the Cs2AuCuO2 (010) surface (C2/m) (11.6 Å slab) was studied in PBEsol, where its average nearest-neighbor distance equals 2.199 Å, its extent of the slab's atomic coordinates along the surface normal equals 8.807 Å and its min. internuclear distance equals 1.812 Å.

In the lab, bulk ZrO2 (phase not stated) shows a band gap of 5.8 eV (indirect). Within PW91, the polar orthorhombic zirconia (100) surface (10.5 Å slab) is found to have a calculated band gap of 3.51 eV.

the BeHg2Zn (001) surface (P2_1) (18.8 Å slab) was studied in PBE+D3(BJ), where its calculated band gap equals 0.00 eV.

The (11-20) surface of CdBeSeTe (P3m1) (12.5 Å film) was studied in PBE, where its E_vac − E_CBM equals 3.91 eV.

Within PBEsol, the (0001) surface of hexagonal-diamond Ge (P63/mmc) (13.2 Å film, hydrogen-capped) (remark: doubtful: the gap is so narrow that the bands may be crossed or inverted) is found to have a calculated band gap of 0.03 eV.

Within PBEsol, the ordered CuIn0.5Al0.5O2 (010) surface (C2/m) (4.6 Å slab) is found to have a valence band maximum below the vacuum level of 4.71 eV.

Within optB86b-vdW, TiSiO4 (Pmn21) (remark: doubtful: it includes the strain energy of another functional's geometry) is found to have an E_form of -3.02 eV atom⁻¹.

Experimentally, bulk MgSiO3 (enstatite, Pbca) has a band gap of 8.8 eV (300 K, normal-incidence specular reflectance). The (11-20) surface of akimotoite (MgSiO3) (R-3) (9.4 Å film) was studied in HSE06@PBE, where its calculated direct band gap equals 5.588 eV.

the vacancy-ordered double perovskite rubidium hexachloropalladate (111) surface (Fm-3m) (5.7 Å slab) was studied in r2SCAN, where its E_vac − E_CBM equals 5.25 eV.

Measurements on SnSe (orthorhombic (GeS-type, Pnma)) find an electron affinity of 4.03 eV ((100) face, photoemission plus optical absorption). A sheet of α-tin selenide (Pnma) (3L) was studied in PBE, where its E_vac − E_CBM equals 3.78 eV.

Within PBE, TaW2N3 (P-6m2) is found to have an a-axis length of 2.901 Å and a lattice constant c of 8.675 Å.

Within r2SCAN+D3(BJ), the (001) surface of Hg (Im-3m) (3.8 Å film) (remark: doubtful: it includes the strain energy of another functional's geometry) is found to have an E_surf of 0.33 J/m2.

In experiments on BN (hexagonal (layered), P63/mmc), the smallest direct gap is 6.42 eV (film, 300 K, photocurrent excitation spectroscopy). Within HSE06@PBE, boron nitride (P-6m2) is found to have a calculated direct band gap of 5.837 eV.

Experiment gives SiO2 (amorphous) an ionisation energy of 9.4 eV. The (010) surface of SiO2 (Cc) (4.4 Å film) was studied in HSE06@PBE, where its valence band maximum below the vacuum level equals 9.67 eV.

The (100) surface of K2PdAs2 (Cmcm) (6.6 Å film) was studied in PET-MAD-S 1.6 (machine-learned potential), where its E_surf equals 0.24 J/m2.

In the lab, MgO (Fm-3m) shows an electron affinity of 1.2 eV. the magnesium oxide (110) surface (Fm-3m) (15.0 Å slab) was studied in PBE0@PBE, where its E_vac − E_CBM equals 1.99 eV.

Within r2SCAN+D4, a sheet of ordered H2Mg0.5Cd0.5O2 (C2/m) (2L) is found to have a directional harmonic mean hole mass ⟨1/m_h*⟩⁻¹ of 1.121 m0.

Within optB86b-vdW, V_Te^{0} (site 6 of 6) in CdHg3Zn2Te6 (P3m1) (pure-element reservoirs, 36-atom supercell) (remark: doubtful: it includes the strain energy of another functional's geometry) is found to have a formation energy E_f of 0.85 eV.

S substituting for N (site 1 of 2) in beta-Si3N4 (P63/m) (1 in 16) was studied in MACE-MPA-0 (machine-learned potential), where its substitutional energy equals 3.17 eV.

Within PBE, Pb_As in Ba3LaAs2 (C2/m) (1 out of 10) (remark: doubtful: it includes the strain energy of another functional's geometry) is found to have a substitutional energy of 1.31 eV.

A neutral W-on-Ni antisite in NiWO4 (P2/c) (24-atom cell) was studied in r2SCAN+rVV10 (remark: not the ground state), where its net μ_spin per cell equals 7.969 Bohr magnetons.

Zn6Te2SSe3 (C2) was studied in PBE+D3, where its V/N equals 24.2 Å3/atom.

As measured, AuTeI (P21/c) has a volume of 32.36 Å³/atom (diffraction). AuTeI (P2_1/c) was studied in PBEsol, where its V/N equals 32.8 Å3/atom.

Within LAK, Pd_Ru in RuCu2Al6 (P-3m1) (1 out of 4) (remark: doubtful: it includes the strain energy of another functional's geometry) is found to have a substitutional energy of -0.79 eV.

Within PBEsol, the (110) surface of CoPd2Ni (Pmm2) (8.5 Å film) is found to have a N(E) within ~0.2 eV of E_F of 1.210 states/eV per atom, a spin polarisation near the Fermi level of -72.52 % and a largest local spin magnetic moment μ_spin of 1.996 Bohr magnetons.

The (111) facet of cubic diamond (carbon) (H-terminated 12.3 Å slab) was studied in HSE06@PBE, where its E_vac − E_CBM equals 0.72 eV.

Within PBEsol, the fluorite-type AuGa2 (111) surface (14.3 Å slab) (remark: doubtful: it includes the strain energy of another functional's geometry) is found to have an E_surf of 0.76 J/m2.

the MgHg2S2Se (11-20) surface (P3m1) (8.4 Å slab) was studied in HSE06, where its calculated direct band gap equals 2.117 eV.

the monoclinic Cr3Te4 (001) surface (6.1 Å slab) was studied in PBE, where its N(E) within ~0.2 eV of E_F equals 0.828 states/eV per atom, its spin polarisation near the Fermi level equals 12.79 % and its largest local spin magnetic moment μ_spin equals 2.822 Bohr magnetons.

Within optB88-vdW, Heusler TiRu2Al (Fm-3m) is found to have a N(E) within ~0.2 eV of E_F of 0.867 states/eV per atom and an avg. Fermi velocity v_F of 3.443 10⁵ m/s.

the tellurium trioxide (100) surface (Pnma) (10.6 Å slab) was studied in PBE, where its E_vac − E_CBM equals 8.41 eV.

Ga3B4As7 (Cm) was studied in HSE06@PBE (remark: doubtful), where its calculated gap between the highest occupied and lowest unoccupied levels equals 0.999 eV.